First-principles data

formula  symmetry  case  method  result  experimental value
InAl5Sb6  Cm  Te substituting for Sb (site 6 of 6), 1 in 18  r2SCAN  lattice parameter a 16.29 angstrom; average nearest-neighbor distance at the 4-coordinate dopant site 2.787 angstrom; relative change in volume per atom 0.405 %  -
ordered In$_{0.6}$Ga$_{0.4}$N  Imm2, no. 44  oxygen substituting for nitrogen (O$_{\mathrm{N}}$) (site 3 of 3), 1 in 15  r2SCAN  lattice parameter a 3.376 angstrom; b-axis length 16.99 angstrom; lattice parameter c 4.840 angstrom; average nearest-neighbor distance at the 4-coordinate dopant site 2.161 angstrom; relative change in volume per atom 0.757 %  -
Pd$_{2}$AgCu$_{9}$Sn$_{4}$  Pm, no. 6  zinc substituting for copper (Zn$_{\mathrm{Cu}}$) (site 3 of 9), 1 in 18  r2SCAN  lattice parameter a 4.817 angstrom; b-axis length 4.381 angstrom; lattice parameter c 11.31 angstrom; average nearest-neighbor distance at the 12-coordinate dopant site 2.765 angstrom; relative change in volume per atom 0.797 %  -
Si$_{6}$CGe$_{5}$  C222, no. 21  gallium substituting for silicon (Ga$_{\mathrm{Si}}$) (next to 1 C), 1 in 12  r2SCAN  lattice parameter a 5.329 angstrom; b-axis length 16.09 angstrom; lattice parameter c 5.357 angstrom; average distance from the impurity site to its closest neighbour 2.093 angstrom; relative change in volume per atom 0.668 %  -
Ca$_{2}$Pt$_{4}$Zn$_{3}$Ga  P$\bar{4}$m2, no. 115  -  r2SCAN  lattice parameter a 4.159 angstrom; lattice parameter c 10.65 angstrom  -
K$_{2}$H$_{2}$VOF$_{5}$  C2/c, no. 15  manganese substituting for vanadium (Mn$_{\mathrm{V}}$), 1 in 4  PBEsol  lattice parameter a 9.695 angstrom; b-axis length 7.910 angstrom; lattice parameter c 7.825 angstrom; average nearest-neighbor distance at the 6-coordinate dopant site 2.021 angstrom; relative change in volume per atom 0.300 %  -
CsRb4Br5  Immm  K substituting for Rb (site 2 of 2), 1 in 12  r2SCAN  lattice parameter a 4.930 angstrom; b-axis length 7.005 angstrom; lattice parameter c 24.73 angstrom; average nearest-neighbor distance at the 6-coordinate dopant site 3.410 angstrom; relative change in volume per atom -0.795 %  -
In3S4  Fd-3m  -  r2SCAN  lattice parameter a 11.05 angstrom; crystallographic density D$_{x}$ 4.654 g/cm^3; mean NN distance 2.588 angstrom; avg. distance from S to its 4 NNs 2.643 angstrom  a = 10.724 Å (diffraction)
RbK2TeH  P4/mmm  Cs substituting for Rb, 12.5% Cs  HSE06  lattice parameter a 5.437 angstrom; lattice parameter c 5.558 angstrom; average nearest-neighbor distance at the 2-coordinate dopant site 2.867 angstrom; relative change in volume per atom 1.027 %  -
MgSeO3  Pnma  P substituting for O (site 2 of 2), 1 in 24  r2SCAN  lattice parameter a 6.039 angstrom; b-axis length 7.714 angstrom; lattice parameter c 5.072 angstrom; average distance from the impurity site to its closest neighbour 2.183 angstrom; relative change in volume per atom 4.471 %  -
Ga$_{3}$B$_{5}$N$_{7}$As  R3m, no. 160  beryllium substituting for boron (Be$_{\mathrm{B}}$) (site 3 of 5), 20% Be  r2SCAN+D3(BJ)  lattice parameter a 2.781 angstrom; lattice parameter c 62.76 angstrom; average nearest-neighbor distance at the 4-coordinate dopant site 1.755 angstrom; relative change in volume per atom -1.412 %  -
Ti$_{6}$ZnBi  P$\bar{6}$m2, no. 187  silver substituting for bismuth (Ag$_{\mathrm{Bi}}$), 1 in 6  r2SCAN  lattice parameter a 5.808 angstrom; lattice parameter c 4.731 angstrom; average nearest-neighbor distance at the 12-coordinate dopant site 2.874 angstrom; relative change in volume per atom -0.819 %  -
CoPd$_{2}$Ni$_{9}$  P4/mmm, no. 123  -  r2SCAN  lattice parameter a 3.592 angstrom; lattice parameter c 10.58 angstrom  -
Cu2CdGeTe4  I-42m  Sr substituting for Cd, 1 in 4  r2SCAN  lattice parameter a 6.292 angstrom; lattice parameter c 11.88 angstrom; average nearest-neighbor distance at the 4-coordinate dopant site 3.111 angstrom; relative change in volume per atom 2.603 %  -
La$_{3}$Pd$_{4}$Ga$_{4}$  Immm, no. 71  -  PBEsol  lattice parameter a 3.982 angstrom; b-axis length 4.417 angstrom; lattice parameter c 25.95 angstrom; crystallographic density D$_{x}$ 8.159 g/cm^3; mean NN distance 2.706 angstrom; avg. distance from Pd to its 3 NNs 2.529 angstrom  -
CaMgAu4In2  R-3m  -  r2SCAN  lattice parameter a 4.746 angstrom; lattice parameter c 24.95 angstrom; crystallographic density D$_{x}$ 11.07 g/cm^3; mean NN distance 2.838 angstrom; shortest interatomic contact 2.750 angstrom  -
LaAuSi  P$\bar{6}$m2, no. 187  strontium substituting for lanthanum (Sr$_{\mathrm{La}}$), 1 in 8  r2SCAN  lattice parameter a 4.327 angstrom; lattice parameter c 4.352 angstrom; average nearest-neighbor distance at the 12-coordinate dopant site 3.333 angstrom; relative change in volume per atom 0.574 %  -
AcYTl$_{2}$Se$_{4}$  P2/m, no. 10  -  r2SCAN  lattice parameter a 7.584 angstrom; b-axis length 4.367 angstrom; lattice parameter c 8.107 angstrom  -
ScPdSi  Pnma, no. 62  -  r2SCAN  lattice parameter a 6.575 angstrom; b-axis length 4.076 angstrom; lattice parameter c 7.403 angstrom; crystallographic density D$_{x}$ 6.008 g/cm^3; mean NN distance 2.589 angstrom; shortest interatomic contact 2.451 angstrom  a = 6.558, b = 4.07, c = 7.416 Å (orthorhombic TiNiSi type, 300 K, powder X-ray diffraction, on the paper's own axes)
MgPb$_{2}$S$_{2}$Se  I4/mmm, no. 139  arsenic substituting for selenium (As$_{\mathrm{Se}}$), 1 in 5  r2SCAN  lattice parameter a 4.129 angstrom; lattice parameter c 17.44 angstrom; average nearest-neighbor distance at the 6-coordinate dopant site 2.817 angstrom; relative change in volume per atom -0.594 %  -
zinc aluminum selenide  I$\bar{4}$2m, no. 121  tin substituting for aluminum (Sn$_{\mathrm{Al}}$), 1 in 10  r2SCAN  lattice parameter a 5.502 angstrom; lattice parameter c 11.35 angstrom; average nearest-neighbor distance at the 4-coordinate dopant site 2.714 angstrom; relative change in volume per atom 2.385 %  -
BaSr$_{2}$RhO$_{5}$  Immm, no. 71  -  r2SCAN  lattice parameter a 3.838 angstrom; b-axis length 5.991 angstrom; lattice parameter c 11.82 angstrom  -
Cd2TaPd9  P4/mmm  -  r2SCAN  lattice parameter a 3.950 angstrom; lattice parameter c 12.06 angstrom; crystallographic density D$_{x}$ 12.03 g/cm^3; mean NN distance 2.763 angstrom; avg. distance from Cd to its 12 NNs 2.840 angstrom  -
Fr$_{2}$Ni$_{3}$Te$_{4}$  Fmmm, no. 69  -  r2SCAN  lattice parameter a 6.701 angstrom; b-axis length 11.51 angstrom; lattice parameter c 15.44 angstrom; crystallographic density D$_{x}$ 6.315 g/cm^3; mean NN distance 2.819 angstrom; shortest interatomic contact 2.509 angstrom  -